TaWN<sub>2</sub> (P3m1, #156), +4.5% biaxial strain in the (0001) plane, other dimensions held | DFT-LDA | density of states within about 0.2 eV of the Fermi level 0.721 states/eV per atom | mean Fermi velocity 2.869 10⁵ m/s
TaNb2N3 (Immm) | DFT-LDA | density of states within about 0.2 eV of the Fermi level 0.434 states/eV per atom
alpha-NiS (P63/mmc), -1% uniaxial strain along [1-100] | DFT (PBE) | density of states within about 0.2 eV of the Fermi level 0.619 states/eV per atom
Pd<sub>3</sub>Cu<sub>3</sub>Sn<sub>2</sub> (R3m, #160) | DFT (PBE) | density of states within about 0.2 eV of the Fermi level 0.350 states/eV per atom
NbSiC2 (P63mc) | DFT (PBEsol) | density of states within about 0.2 eV of the Fermi level 0.421 states/eV per atom
Ti2SiGe (Pmmm) | r2SCAN meta-GGA | density of states within about 0.2 eV of the Fermi level 0.520 states/eV per atom | mean Fermi velocity 4.150 10⁵ m/s
Ga<sub>3</sub>AsSb<sub>2</sub> (P3m1, #156), +3.6% uniaxial strain along [1-100] | DFT (PBEsol) | density of states within about 0.2 eV of the Fermi level 0.034 states/eV per atom | energy relative to the unstrained cell 8.438 meV/atom | uniaxial stress, positive in tension 2.932 GPa
Ga<sub>4</sub>NSb<sub>3</sub> (P-4m2, #115), on the lattice of In4NSb3 | DFT (PBEsol) | density of states within about 0.2 eV of the Fermi level 0.270 states/eV per atom
RhCo<sub>3</sub> (P-6m2, #187) | SCAN | density of states within about 0.2 eV of the Fermi level 0.783 states/eV per atom | mean Fermi velocity 3.839 10⁵ m/s | spin polarisation near the Fermi level -58.36 % | largest spin moment on one atom 1.960 μB
CuRhAs (P-62m) | r2SCAN meta-GGA | density of states within about 0.2 eV of the Fermi level 0.405 states/eV per atom
CaY2CrO6 (R-3), at 12 GPa | DFT (PBEsol) | density of states within about 0.2 eV of the Fermi level 0.517 states/eV per atom | spin polarisation near the Fermi level 100 % | largest spin moment on one atom 1.813 μB
ordered CoGe<sub>0.5</sub>Si<sub>0.5</sub> (P4/mmm, #123), at 8 GPa | revTPSS | density of states within about 0.2 eV of the Fermi level 0.458 states/eV per atom | spin polarisation near the Fermi level -14.93 % | largest spin moment on one atom 0.510 μB
Ba2CoMoO6 (Fm-3m), +2% biaxial strain in the (001) plane | DFT (PBEsol) | density of states within about 0.2 eV of the Fermi level 0.409 states/eV per atom | spin polarisation near the Fermi level -99.81 % | largest spin moment on one atom 2.533 μB | energy relative to the unstrained cell 4.925 meV/atom | mean in-plane stress, positive in tension 3.170 GPa [measured: unstrained Ba2CoMoO6 (Fm-3m): ordered moment = 2 μB (for Co, 4 K, neutron diffraction)]
hexagonal close-packed Sn | DFT-LDA | density of states within about 0.2 eV of the Fermi level 0.562 states/eV per atom
CsCl-type TiCu | revTPSS | density of states within about 0.2 eV of the Fermi level 0.713 states/eV per atom | mean Fermi velocity 3.241 10⁵ m/s | spin polarisation near the Fermi level -9.34 % | largest spin moment on one atom 0.611 μB
ScPdSn (F-43m, #216), on the lattice of ThPdSn | WC | density of states within about 0.2 eV of the Fermi level 1.071 states/eV per atom | mean Fermi velocity 3.032 10⁵ m/s